crystal & space group & case & measured & method & remark & result \\
\hline
TaC & P6$_{3}$mc & neutral missing Ta atom (V$_\text{Ta}$) (site 2 of 2), 32-atom cell, Ta-rich & - & DFT-r2SCAN & - & ΔE$_{f}$ 4.08 eV \\
rutile GeO2 & P42/mnm & (101) surface, 9.6 Å film & - & DFT-PBEsol & - & IP 7.49 eV \\
Ga2PN & P-4m2 & - & - & PBE+D3 & - & mean atomic volume 16.0 Å³ per atom \\
WRh$_{3}$ & P6$_{3}$/mmc & (0001) slab, 4.4 Å film & - & DFT-PBEsol & - & calculated electronic band gap 0.00 eV \\
WMo$_{2}$N$_{3}$ & P$\bar{6}$m2 & - & - & DFT-PBEsol & - & density of states within about 0.2 eV of the Fermi energy 0.532 states/eV per atom \\
HfTiZr$_{2}$O$_{8}$ & C222 & - & - & DFT (LDA) & doubtful: it includes the strain energy of another functional's geometry & ΔH$_{f}$ -3.71 eV per atom \\
Hf3ZrNb2C3N3 & Pm & - & - & PET-OMat-S (machine-learned potential) & - & ΔH$_{f}$ -1.28 eV per atom \\
HfZrSiGeO$_{8}$ & I$\bar{4}$ & - & - & DFT-PBE & doubtful & orientationally averaged effective hole mass (harmonic average) 1.494 m_0 \\
In$_{2}$V$_{2}$O$_{3}$S$_{3}$ & C2 & - & - & DFT (LDA) & - & density of states within about 0.4 eV of the Fermi energy 0.442 states/eV per atom; spin polarization around the Fermi energy 71.39 %; largest single-site spin moment (m$_{max}$) 1.769 μB \\
Mg$_{6}$S$_{3}$Te$_{2}$Se & P31m & (10$\bar{1}$0) slab, 19.2 Å film & - & PBEsol+D3(BJ) & doubtful: it includes the strain energy of another functional's geometry & γ$_{surf}$ 0.53 J m⁻² \\
GaAl$_{2}$PAs$_{2}$ & I$\bar{4}$m2 & (100) slab, 4.0 Å film & - & HSE06@PBE & - & calculated electronic band gap 2.54 eV \\
rocksalt HoBi & - & (001) slab, 6.3 Å film & - & DFT-PBEsol & - & γ$_{surf}$ 0.57 J m⁻² \\
Heusler Ni2MnSn & Fm-3m & (110) surface, 6.3 Å film & - & r2SCAN+rVV10 & doubtful: it includes the strain energy of another functional's geometry & γ$_{surf}$ 1.57 J m⁻² \\
CdZnSeTe & P3m1 & Bi at the Te position (Bi$_\text{Te}$) (site 3 of 3), 1 in 9 & - & DFT (LDA) & doubtful: the moment doesn't fit the electron count, so bands are partly filled on this k-mesh & net μ$_{spin}$ per cell 0.537 μB; largest single-site spin moment (m$_{max}$) 0.142 μB \\
Hf$_{2}$Ta$_{2}$TiSe$_{10}$ & P3m1 & neutral missing Se atom (V$_\text{Se}$) (site 9 of 10), 45-atom cell & - & rev-vdW-DF2 & - & density of states within about 0.4 eV of the Fermi energy 0.346 states/eV per atom \\
GaS & R$\bar{3}$m & 2D form, 1 layer & - & PBE+D3(BJ) & - & cleaving energy 0.30 J m⁻² \\
HfSnO4 & P2/c & - & - & MACE-MPA-0+D3(BJ) (machine-learned potential) & - & mean atomic volume 13.9 Å³ per atom \\
Sn$_{3}$Ge$_{2}$ & Cm & - & - & SCAN & - & mean atomic volume 30.2 Å³ per atom \\
MoW$_{5}$ & Cmmm & (010) slab, 20.2 Å film & - & MACE-MPA-0 (machine-learned potential) & - & γ$_{surf}$ 3.21 J m⁻² \\
TiAl$_{3}$ & - & (100)-oriented slab, about 10 Å thick & - & DFT-PBE & - & density of states within about 0.2 eV of the Fermi energy 0.723 states/eV per atom \\
Hf2TiN3 & Immm & (001) surface, 4.7 Å film & - & MACE-MPA-0 (machine-learned potential) & - & γ$_{surf}$ 2.73 J m⁻² \\
BN & P$\bar{6}$m2 & O at the N position (O$_\text{N}$) (site 2 of 2), 1 in 18 & - & rev-vdW-DF2 & - & net μ$_{spin}$ per cell 0.978 μB; largest single-site spin moment (m$_{max}$) 0.060 μB \\
GeBi$_{2}$Sb$_{2}$Te$_{7}$ & P3m1 & Cl at the Te position (Cl$_\text{Te}$) (site 2 of 7), 1 in 21 & - & rev-vdW-DF2 & - & lattice parameter a 4.362 angstrom; lattice parameter c 23.54 angstrom; average distance from the dopant site to its 3 nearest neighbors 2.994 angstrom; relative change in mean atomic volume 0.023 % \\
WMoSi4 & Imma & Mn substituting for W, 16.7% Mn & - & DFT-PBEsol & - & density of states within about 0.4 eV of the Fermi energy 0.161 states/eV per atom \\
AuCu3-type LaBi$_{3}$ & - & - & - & DFT-PBE & - & ΔH$_{f}$ -0.56 eV per atom \\
Ti$_{3}$Zn$_{3}$N & Fd$\bar{3}$m & neutral missing Ti atom (V$_\text{Ti}$), 28-atom cell, from the pure elements & - & PET-MAD-S 1.6 (machine-learned potential) & - & ΔE$_{f}$ 3.45 eV \\
stishovite (SiO$_{2}$) & - & (110) slab, 6.0 Å film & bulk SiO2 (P42/mnm): optical gap 8.75 eV (single crystal, 290 K, optical absorption threshold) & PBE+D3 & - & calculated lowest direct band-gap energy E$_{dir}$ 4.032 eV \\
MnCoP & Pnma & (010) surface, 6.8 Å film & - & PW91 & - & density of states within about 0.2 eV of the Fermi energy 0.684 states/eV per atom; spin polarization around the Fermi energy -17.45 %; largest single-site spin moment (m$_{max}$) 3.076 μB \\
rutile-type IrO$_{2}$ & - & neutral H interstitial (H$_\text{i}$), 24-atom cell, Ir-rich & - & PET-OMat-S (machine-learned potential) & - & ΔE$_{f}$ 0.18 eV \\
CoFe & - & (110) film, about 8 Å thick, with Pt for the outermost Fe & - & DFT (LDA) & - & WF 5.67 eV \\
SnGe$_{6}$C & P3m1 & neutral missing Ge atom (V$_\text{Ge}$) (site 6 of 6), 32-atom cell & - & DFT-PBEsol & - & density of states within about 0.4 eV of the Fermi energy 0.154 states/eV per atom \\
SnGe & P6$_{3}$mc & (10$\bar{1}$0) slab, 7.5 Å film, hydrogen-capped & - & DFT-PBEsol & - & IP 4.50 eV \\